Calculated properties

HfSn2GeO8 [P2/m] by r2SCAN → calculated band gap 2.27 eV
Ta₃Mo [P2/m] by WC → mean density of states in a window of roughly ±0.2 eV centred on EF 1.047 states/eV per atom, Fermi-surface average of vF 4.541 10⁵ m/s
Ag2HgCl2Br2 [C2] by DD-PBE0 → calculated band gap 3.30 eV
Ta₂W₃Ge [R-3m] by PBEsol → product of resistivity and electron mean free path in the ab plane 30.71 10⁻¹⁶ Ω m², bulk resistivity × MFP, c direction 25.03 10⁻¹⁶ Ω m², Hill-averaged Poisson ratio 0.297, polycrystalline longitudinal sound velocity 5.037 km/s, S-wave velocity of the polycrystalline material 2.709 km/s, Debye temperature from elastic constants 353.6 K
NaCa₂SbO [P4/mmm] by SOGGA (remark: without LO-TO splitting) → highest optical phonon frequency at Γ 364 cm⁻¹
Sc₃Bi₂S [C2/m] by r2SCAN → cell volume per atom 23.9 A^3/atom
Sc₂O₃ [P6₃/mmc] by r2SCAN → calculated minimum direct energy gap 3.714 eV [experiment: Sc2O3 (cubic, Ia-3): band gap = 6.0 eV]
RhGa₃ [Pm-3m] by PET-OMat-S (machine-learned potential) → heat of formation -0.16 eV/atom [experiment: RhGa3 (P42/mnm): formation enthalpy = -179.6 kJ/mol (powder, high-temperature direct synthesis calorimetry)]